LiAgSnSb2 (P-4m2, tetragonal) | WC (remark: without LO-TO splitting) | highest optical phonon frequency at Γ 276 cm^-1
PbFCl-type ZrOS, +2% uniaxial strain along [110] | DFT-PBEsol (remark: without LO-TO splitting) | highest optical phonon frequency at Γ 574 cm^-1
SrPbCl4 (R-3m, rhombohedral) | DFT-PBE (remark: without LO-TO splitting) | highest optical phonon frequency at Γ 172 cm^-1
TiSi (Fm-3m) | PW91 (remark: without LO-TO splitting) | highest optical phonon frequency at Γ 387 cm^-1
cubic perovskite NaTaO3, +1.5% uniaxial strain along [001] | DFT-PBE (remark: without LO-TO splitting) | highest optical phonon frequency at Γ 565 cm^-1
NaLi3Se2 (Cmme) | PET-OMat-S (machine-learned potential) (remark: without LO-TO splitting) | highest optical phonon frequency at Γ 527 cm^-1
HgZnS2 (P3m1), -3.6% biaxial strain in the (0001) plane | Stillinger-Weber (force field) (remark: without LO-TO splitting) | highest optical phonon frequency at Γ 458 cm^-1
fluorite-type MgF2 | DFT-r2SCAN (remark: without LO-TO splitting) | highest optical phonon frequency at Γ 408 cm^-1 [lab value: MgF2 (rutile, P42/mnm): highest zone-centre phonon = 511.2 cm⁻¹ (single crystal, 300 K, Raman spectroscopy)]
AsSbSeTe2 (P2_1/m, monoclinic) | DFT (LDA) (remark: without LO-TO splitting) | highest optical phonon frequency at Γ 201 cm^-1
rutile GeO2 (P4_2/mnm, tetragonal), +1.5% biaxial strain in the (001) plane | DFT-PBE (remark: without LO-TO splitting) | highest optical phonon frequency at Γ 762 cm^-1 [lab value: unstrained GeO2 (rutile, P42/mnm): highest zone-centre phonon = 870 cm⁻¹ (single crystal, nonpolarized backscattering Raman)]
ZrNb3O8 (Cmmm, orthorhombic) | DFT (LDA) (remark: without LO-TO splitting) | highest optical phonon frequency at Γ 649 cm^-1
KLaTi2O6 (P4/mmm, tetragonal), +1.2% shear strain between [100] and [001] | DFT-PBEsol (remark: without LO-TO splitting) | highest optical phonon frequency at Γ 736 cm^-1
LiInO2 (R-3m, rhombohedral), +1.5% uniaxial strain along [0001], other dimensions held | PBE+D3(BJ) (remark: without LO-TO splitting) | highest optical phonon frequency at Γ 474 cm^-1
Sc4InBN6 (Cm, monoclinic) | PET-OMAD-S (machine-learned potential) (remark: without LO-TO splitting) | highest optical phonon frequency at Γ 1145 cm^-1
graphite (C) (P6_3/mmc, hexagonal), +1% biaxial strain in the (0001) plane | DFT (LDA) (remark: without LO-TO splitting) | highest optical phonon frequency at Γ 1552 cm^-1 [lab value: unstrained C (hexagonal graphite, P63/mmc): highest zone-centre phonon = 1588 cm⁻¹ (infrared spectroscopy)]
HfO2 (P42/nmc) | revPBE (remark: without LO-TO splitting) | highest optical phonon frequency at Γ 638 cm^-1 [lab value: HfO2 (P21/c): highest zone-centre phonon = 773 cm⁻¹ (Raman scattering)]
CuCdZn2O4 (P3m1, trigonal) | PET-OMat-S (machine-learned potential) (remark: without LO-TO splitting) | highest optical phonon frequency at Γ 532 cm^-1
ReSTe (R3m, rhombohedral) | optB88-vdW (remark: without LO-TO splitting) | highest optical phonon frequency at Γ 356 cm^-1
HfZrO4 (R-3m), at 3 GPa | DFT-PBEsol (remark: without LO-TO splitting) | highest optical phonon frequency at Γ 598 cm^-1
ordered Ge0.625Si0.375 (P3m1, trigonal), +1.2% uniaxial strain along [1-100] | DFT-PBEsol (remark: without LO-TO splitting) | highest optical phonon frequency at Γ 469 cm^-1
YScAl2O6 (P-3m1, trigonal) | DFT-PBE (remark: without LO-TO splitting) | highest optical phonon frequency at Γ 792 cm^-1
PdPt2 (P-3m1, trigonal) | DFT-r2SCAN (remark: without LO-TO splitting) | highest optical phonon frequency at Γ 191 cm^-1
Al2Cu (P-3m1, trigonal) | PET-OMat-S (machine-learned potential) (remark: without LO-TO splitting) | highest optical phonon frequency at Γ 339 cm^-1
In3SbP2 (I-4m2, tetragonal), -0.5% biaxial strain in the (110) plane | DFT-PBE (remark: without LO-TO splitting) | highest optical phonon frequency at Γ 286 cm^-1 [lab value: In3SbP2 (alloy, F-43m): highest zone-centre phonon = 295 cm⁻¹ (film, room-temperature Raman scattering)]
ordered Ga0.5Al0.5As (P3m1, trigonal) | GFN1-xTB (tight binding) (remark: without LO-TO splitting) | highest optical phonon frequency at Γ 321 cm^-1
Ti2Ag (I4/mmm, tetragonal) | DFT-r2SCAN (remark: without LO-TO splitting) | highest optical phonon frequency at Γ 297 cm^-1
rocksalt NaBr (Fm-3m, cubic), +1.5% biaxial strain in the (111) plane | DFT-PBE (remark: without LO-TO splitting) | highest optical phonon frequency at Γ 123 cm^-1 [lab value: NaBr (Fm-3m): highest zone-centre phonon = 135 cm⁻¹ (film, far-infrared transmission)]
Li2PdCd (Fm-3m, cubic), on the lattice of Li2PdAg | DFT-PBE (remark: without LO-TO splitting) | highest optical phonon frequency at Γ 419 cm^-1
SnTi3Te8 (P-4) | DFT-PBEsol (remark: without LO-TO splitting) | highest optical phonon frequency at Γ 273 cm^-1
MgGa2C2 (P-6m2, hexagonal) | PET-OMat-S (machine-learned potential) (remark: without LO-TO splitting) | highest optical phonon frequency at Γ 768 cm^-1
rocksalt TiC, +1.5% biaxial strain in the (001) plane | DFT-PBE (remark: without LO-TO splitting) | highest optical phonon frequency at Γ 527 cm^-1
BaSrTi2O6 (Amm2, orthorhombic), -4.5% uniaxial strain along [001] | DFT-PBEsol (remark: without LO-TO splitting) | highest optical phonon frequency at Γ 693 cm^-1